{"formula": "AlN₃ScY", "sg": "Imm2", "xc": "PET-OMAD-S (machine-learned potential)", "lowest optical phonon frequency at Γ (imaginary shown as negative) [cm⁻¹]": -213.8}
{"formula": "BaCa₂O₁₂SrTi₄", "sg": "I4/mmm", "case": "under biaxial strain of +2% in the (001) plane", "xc": "PBE", "mean in-plane stress σ_∥ (positive = tensile) [GPa]": 6.319}
{"formula": "Ge₂HoRu₂", "sg": "I4/mmm", "xc": "r2SCAN", "magnetization M [μB/atom]": 0.73}
{"formula": "MnO", "sg": "P4₂/mmc", "xc": "PBE", "remark": "not the ground state", "magnetization M [μB/atom]": 1.74}
{"formula": "Cr₂O₄Zn", "sg": "Fd3̄m", "case": "under biaxial strain of -2.4% in the (001) plane", "xc": "r2SCAN", "remark": "not the ground state", "maximum site-projected spin moment [Bohr magnetons]": 2.431, "E(ε) − E(0) [meV per atom]": 10.38, "mean in-plane stress σ_∥ (positive = tensile) [GPa]": -6.813}
{"formula": "LiZn₃", "sg": "P6₃/mmc", "xc": "PBE", "mean density of states in a window of roughly ±0.2 eV centred on E_F [states/eV per atom]": 0.259}
{"formula": "β-Cu₂HgI₄", "case": "under biaxial strain of +1.2% in the (100) plane", "xc": "PBEsol", "theoretical smallest direct gap [eV]": 0.574, "experimental value": "Cu2HgI4 (I-42m): band gap = 1.96 eV (film, optical measurement)"}
{"formula": "Nb₂PdTe₆", "case": "nanosheet", "xc": "PBEsol", "theoretical E_gap [eV]": 0.00}
{"formula": "N₅Nb₄Ta", "sg": "Amm2", "case": "(001) biaxial strain, ε_∥ = +1.6%, ε_⊥ = 0", "xc": "r2SCAN", "mean density of states in a window of roughly ±0.2 eV centred on E_F [states/eV per atom]": 0.059, "E(ε) − E(0) [meV per atom]": 14.02, "mean in-plane stress σ_∥ (positive = tensile) [GPa]": 12.74}
{"formula": "spinel CdCr₂S₄", "sg": "Fd3̄m", "case": "opposite spins on successive (001) layers", "xc": "PBEsol+U", "maximum site-projected spin moment [Bohr magnetons]": 3.087, "experimental value": "CdCr2S4 (normal cubic spinel, Fd-3m): ordered moment = 3 μB (single crystal, for Cr, 2 K, SQUID magnetometry)"}
{"formula": "N₂Rb", "sg": "I4/mmm", "case": "under biaxial strain of +0.75% in the (100) plane", "xc": "r2SCAN", "mean density of states in a window of roughly ±0.2 eV centred on E_F [states/eV per atom]": 0.668, "avg. Fermi velocity v_F [10⁵ m/s]": 3.268, "E(ε) − E(0) [meV per atom]": 0.231, "mean in-plane stress σ_∥ (positive = tensile) [GPa]": 0.302}
{"formula": "AgAuCl₆CsK", "sg": "P4₂/mmc", "xc": "PBEsol", "average volume per atom [Å^3/atom]": 25.9}